Calculated properties

NiCu4 (C2/m) (+1.5% biaxial strain in the (001) plane) was studied in PET-OMAD-S (machine-learned potential), where its volume equals 11.2 Å³/atom. TaNbCN (R3m) was studied in PET-OMAD-S (machine-learned potential), where its volume equals 10.8 Å³/atom. Within PET-MAD-S 1.6 (machine-learned potential), LiMgF3 (Pm-3m) is found to have a volume of 9.1 Å³/atom. MgHgS2 (R3m) was studied in DFT-PBE, where its volume equals 25.0 Å³/atom. SnGe (P63/mmc) was studied in DFT-PBEsol, where its volume equals 23.8 Å³/atom. LaNdO3 (P3m1) (-1% biaxial strain in the (0001) plane) was studied in SevenNet-0+D3(BJ) (machine-learned potential), where its volume equals 15.7 Å³/atom. TiYAl2O6 (R32) was studied in MACE-MPA-0 (machine-learned potential), where its volume equals 9.9 Å³/atom. Within DFT-r2SCAN, LaHgAl3 (I4mm) is found to have a volume of 21.8 Å³/atom. Within r2SCAN+rVV10, BaMg2Bi2 (P-3m1) (+3% biaxial strain in the (0001) plane) is found to have a volume of 35.3 Å³/atom. When unstrained BaMg2Bi2 (P-3m1) is measured, the volume is 33.63 Å³/atom (diffraction). Fe2Co3Pt3 (P-4m2) (-1.2% uniaxial strain along [001]) was studied in EAM (force field), where its volume equals 12.3 Å³/atom. stannite Cu2ZnGeTe4 (+3% uniaxial strain along [001]) was studied in PW91, where its volume equals 28.1 Å³/atom. CoMnP (P-62m) (+1.5% uniaxial strain along [1-100]) was studied in DFT-PBEsol, where its volume equals 10.9 Å³/atom. Measurements on unstrained CoMnP (Pnma) find a volume of 11.64 Å³/atom (diffraction). CuAu-ordered Ga2AsP (-3% biaxial strain in the (001) plane) was studied in r2SCAN+D3(BJ), where its volume equals 20.7 Å³/atom. Pb3CdS4 (R-3m) (+1% biaxial strain in the (0001) plane) was studied in SevenNet-0 (machine-learned potential), where its volume equals 25.6 Å³/atom. NaAg (Fd-3m) was studied in DFT-PBE, where its volume equals 21.8 Å³/atom. Mn3PtNi2Sb3 (P3m1) (-1% biaxial strain in the (0001) plane) was studied in DFT-PBEsol, where its volume equals 17.2 Å³/atom. Within PET-MAD-S 1.6+D3(BJ) (machine-learned potential), Ga3InN4 (P3m1) is found to have a volume of 12.3 Å³/atom. HfZr2O6 (P-3m1) was studied in DFT-PBE, where its volume equals 11.1 Å³/atom. Mg2CdZn5O8 (Cm) (-1% biaxial strain in the (001) plane) was studied in DFT-PBEsol, where its volume equals 12.3 Å³/atom. AuBi3 (P4/mmm) was studied in DFT-PBEsol, where its volume equals 30.1 Å³/atom. PdCo3 (R-3m) was studied in MEAM (force field), where its volume equals 12.1 Å³/atom. Within PET-MAD-S 1.6 (machine-learned potential), CsRbPb2I6 (P4/mmm) (at 1.5 GPa) is found to have a volume of 47.0 Å³/atom. PbGe4S5 (I4/mmm) was studied in DFT-PBEsol, where its volume equals 20.8 Å³/atom. Within DFT-PBE, LaCr9Ge4 (I4/mcm) is found to have a volume of 14.4 Å³/atom.